Calculated properties

With r2SCAN meta-GGA, we obtain for intermetallic Pt2Co5Ni3 (space group P3m1, #156) (20 GPa) a magnetic moment per atom of 1.2 μB per atom.

With DFT-LDA, we obtain for intermetallic Mn2CoIn (space group F-43m, #216) (under biaxial strain of +2.4% in the (001) plane) (remark: doubtful) a magnetic moment per atom of 0.5 μB per atom. In the lab, unstrained Mn2CoIn (F-43m) shows a saturation moment per atom of 0.475 μB (polycrystal, 5 K, SQUID).

Calculations on intermetallic Fe2Pd3Pt2Ni (space group Amm2, #38) with PBEsol+SOC yield a magnetic moment per atom of 0.9 μB per atom.

Calculations on intermetallic Lu2IrCo (space group P4/mmm, #123) (10 GPa) with HSE06 hybrid DFT yield a magnetic moment per atom of 0.1 μB per atom.

With BEEF-vdW, we obtain for Fe4Pt3Pd2 (space group C2/m) a magnetic moment per atom of 1.5 μB per atom.

With DFT (PBEsol), we obtain for intermetallic VFeCoNi (space group Pmmm, #47) (remark: doubtful) a magnetic moment per atom of 0.4 μB per atom.

With DFT-LDA, we obtain for the barium strontium ruthenium oxide BaSrRu2O6 (space group Imm2, #44) (+1.5% strain applied along the [001] axis) a magnetic moment per atom of 0.3 μB per atom.

Calculations on MnCoGe (space group P63/mmc) with r2SCAN meta-GGA yield a magnetic moment per atom of 1.4 μB per atom. In the lab, it shows a saturation moment per atom of 0.9 μB (Ni2In type).

With DFT-LDA, we obtain for SmNiO3 (space group Pm-3m) (started as P4/mmm) a magnetic moment per atom of 1.0 μB per atom.

With PBEsol+SOC, we obtain for Hf2Co2Pt (space group P4/mbm) a magnetic moment per atom of 0.2 μB per atom.

With r2SCAN meta-GGA, we obtain for intermetallic CuCo3Ni2 (space group Amm2, #38) a magnetic moment per atom of 1.2 μB per atom.

Calculations on Cr3As2O8 (space group P-1, #2) with r2SCAN meta-GGA (remark: not the ground state) yield a magnetic moment per atom of 0.9 μB per atom.